Computed values

r2SCAN meta-GGA run on Hf4 Ni3 Rh1 [No. 25] finished: ρ = 12.59 g/cm³, signed distance to the hull of all other phases (positive above) = 22 meV atom⁻¹, cohesive energy per atom = 6.23 eV/atom, N(E_F) = 0.65 per eV per atom
r2SCAN meta-GGA run on zinc-blende BeSe [F-43m] finished: total magnetic moment per atom = 0.00 μB per atom
HSEsol run on Cs4 Nb1 P7 S28 Sc4 [No. 1] finished: total magnetic moment per atom = 0.00 μB per atom
PBE0 run on Ba7 Cd1 O16 [No. 8], spin-restricted finished: mean atomic volume = 16.4 Å^3/atom
r2SCAN meta-GGA run on (1 0 0)-oriented Ga1 Ge2 Na1 O6 surface [No. 15] finished: γ_surf = 0.94 J/m²
r2SCAN+rVV10 run on zincblende silver iodide finished: E_form = -0.24 eV/atom [observed: formation enthalpy -14.91 kcal/mol (zinc blende (γ))]
r2SCAN+rVV10 run on (0 0 1)-oriented silver antimony selenide surface [No. 62] finished: γ_surf = 0.34 J/m²
r2SCAN meta-GGA run on B1 I1 N2 Sr2 [No. 11] finished: mean atomic volume = 24.1 Å^3/atom [observed: volume 23.97 Å³/atom (diffraction)]
DFT (PBEsol) run on (0 1 2)-oriented In1 Nb12 Sn3 surface [No. 47] finished: γ_surf = 2.22 J/m²
HSE06 hybrid DFT run on Ga1 S6 Y3 [No. 36] finished: computed E_g (direct) = 3.11 eV, computed band gap including spin-orbit coupling = 3.09 eV [observed: band gap 2.88 eV (powder, optical absorption edge)]
r2SCAN meta-GGA run on Pd2 Sr1 Tl2 [No. 62] finished: ρ = 9.61 g/cm³, signed distance to the hull of all other phases (positive above) = 27 meV atom⁻¹, cohesive energy per atom = 3.29 eV/atom, N(E_F) = 0.48 per eV per atom
r2SCAN meta-GGA run on Co1 Fe1 [No. 227], dilute-limit Sb incorporation finished: enthalpy of dissolution per Sb atom = 0.88 eV, enthalpy of dissolution per Sb atom at saturation = 1.03 eV, relaxation volume of the Sb solute = 8.9 Å³
r2SCAN meta-GGA run on Ga2 Mg1 N4 Pb1 [No. 121] finished: high-frequency dielectric constant ε_∞ (r2SCAN) = 7.13
r2SCAN meta-GGA run on Al2 Dy5 In1 [No. 140] finished: ρ = 7.43 g/cm³, signed distance to the hull of all other phases (positive above) = 5 meV atom⁻¹, N(E_F) = 0.78 per eV per atom
r2SCAN meta-GGA run on Ba2BiIrO6 [R-3] finished: total magnetic moment per atom = 0.00 μB per atom
r2SCAN+rVV10, with faces that a learned potential relaxed and DFT didn't run on Al1 N3 Si1 Sr1 [No. 4] finished: E_f (5 nm NP, from slabs relaxed by MLIP, not DFT) = -1.339 eV/atom
OFR2 run on Hf1 N5 Zr5 [No. 12] finished: total magnetic moment per atom = 0.00 μB per atom
r2SCAN (on a learned potential's structures, which DFT didn't relax again where its forces were small, with any size correction from that potential's own relaxations) run on Lu3Ga5O12 garnet, ion: Cu, by: interstitial, directions: 1 finished: E_m (Cu_i, lowest-barrier path) = 0.387 eV
G0W0 from r2SCAN (with r2SCAN's spin-orbit coupling added) run on Ba3 O1 Sb2 [No. 55] finished: computed min. direct gap (G0W0, incl. SOC) = 1.32 eV, computed direct QP gap minus fundamental QP gap (G_0W_0, SOC included) = 0.13 eV
HSE06 hybrid DFT run on I2 O4 Sr3 Te1 [No. 38] finished: computed E_g (direct) = 4.59 eV, computed band gap including spin-orbit coupling = 4.17 eV
r2SCAN meta-GGA run on (1 0 0)-oriented cerium scandate surface [No. 62] (remark: on (100), next to Ce, O and Sc) finished: r²SCAN co-adsorption energy of adjacent H2 fragments = -0.38 eV
r2SCAN meta-GGA run on Gd1 In1 Rh1 [No. 189] (remark: the magnetic order is undecided) finished: total magnetic moment per atom = 0.00 μB per atom
r2SCAN meta-GGA run on wurtzite cadmium telluride finished: mean atomic volume = 35.3 Å^3/atom [observed: CdTe (F-43m): volume 34.01 Å³/atom (diffraction)]
r2SCAN meta-GGA run on Gd5 O12 Y3 [No. 15] (remark: the magnetic order is undecided) finished: total magnetic moment per atom = 0.00 μB per atom